Simulation summary

At the PET-OMat-S+D3(BJ) (machine-learned potential) level, monoclinic W2Mo2S5Se3 (Pm) shows a V/N of 18 Å³/atom. According to PBEsol, SnGe3 (R3m) (+1% uniaxial strain along [0001]) has a V/N of 26 Å³/atom. According to PBE, rhombohedral ZrNbO4 (R-3m) (uniaxially strained by -1.5% along [11-20]) has a V/N of 11 Å³/atom. At the MACE-MPA-0 (machine-learned potential) level, RuCoNi (P3m1) shows a V/N of 12 Å³/atom. According to PBEsol, orthorhombic Ga2SbP2As (Imm2) has a V/N of 22 Å³/atom. At the PET-OMat-S (machine-learned potential) level, tetragonal BST50 (BaSrTi2O6) (P4/mmm) (P4/mmm ordered phase, 33% dissimilar pairs) shows a V/N of 13 Å³/atom. According to SevenNet-l3i5 (machine-learned potential), hexagonal Li6CSe (P-6m2) (at a pressure of 3 GPa) has a V/N of 13 Å³/atom. According to RPBE, wurtzite magnesium telluride (P63mc) (under biaxial strain of +4.5% in the (10-10) plane) has a V/N of 37 Å³/atom. When unstrained MgTe (P63mc) is measured, the volume is 32.42 Å³/atom (diffraction). At the LDA level, cubic perovskite BaRuO3 (Pm-3m) (remark: doubtful) shows a V/N of 12 Å³/atom. Experimentally, BaRuO3 (R-3m) has a volume of 13.78 Å³/atom (diffraction). At the PBEsol level, trigonal GaAlP2 (P3m1) (uniaxially strained by -3% along [11-20]) shows a V/N of 20 Å³/atom. At the PBEsol level, anatase (titanium dioxide) shows a V/N of 11 Å³/atom. When TiO2 (I41/amd) is measured, the volume is 12.01 Å³/atom (diffraction). According to MACE-MPA-0 (machine-learned potential), Hf3ZrO8 (Cmmm) (at 10 GPa) has a V/N of 11 Å³/atom. According to PBEsol, monoclinic PtPdTe2Se2 (Pm) has a V/N of 22 Å³/atom. At the LAK level, cubic platinum (Pt) (Fm-3m) shows a V/N of 16 Å³/atom. When Pt (Fm-3m) is measured, the volume is 15.09 Å³/atom (diffraction). At the PBE level, Pt4Ni2CuAgAl8 (Imm2) (+1% biaxial strain in the (001) plane) shows a V/N of 14 Å³/atom. At the vdW-DF-cx level, rhombohedral lithium bismuthate (LiBiO3) (R-3) shows a V/N of 13 Å³/atom. According to PBEsol, monoclinic Sc2AlGaO6 (Cm) (at a pressure of 12 GPa) has a V/N of 10 Å³/atom. At the r2SCAN level, tetragonal GeSc2Se2Te2 (I-4m2) (under biaxial strain of -2% in the (001) plane) shows a V/N of 25 Å³/atom. At the PBE level, beta-iron monoboride (under biaxial strain of +1.2% in the (100) plane) shows a V/N of 8 Å³/atom. When unstrained FeB (Pnma) is measured, the volume is 8.23 Å³/atom (300 K, diffraction). At the rigid-ion Morse (force field) level, monoclinic MgZnSn2O6 (Pm) (uniaxially strained by +1% along [010]) shows a V/N of 12 Å³/atom. According to r2SCAN, Mo (Im-3m) (at 8 GPa) has a V/N of 15 Å³/atom. Measurements on Mo (Im-3m) at ambient pressure find a volume of 15.59 Å³/atom (diffraction). At the Stillinger-Weber (force field) level, trigonal CdHgTe2 (P3m1) (at a pressure of 4 GPa) shows a V/N of 31 Å³/atom. According to GFN1-xTB (tight binding), 3R-MoSSe (R3m) (+2% uniaxial strain along [11-20]) has a V/N of 19 Å³/atom. According to MACE-MPA-0 (machine-learned potential), hexagonal ScAuGe (P63mc) has a V/N of 19 Å³/atom. Experiment gives ScAuGe (P63mc) a volume of 18.34 Å³/atom (diffraction).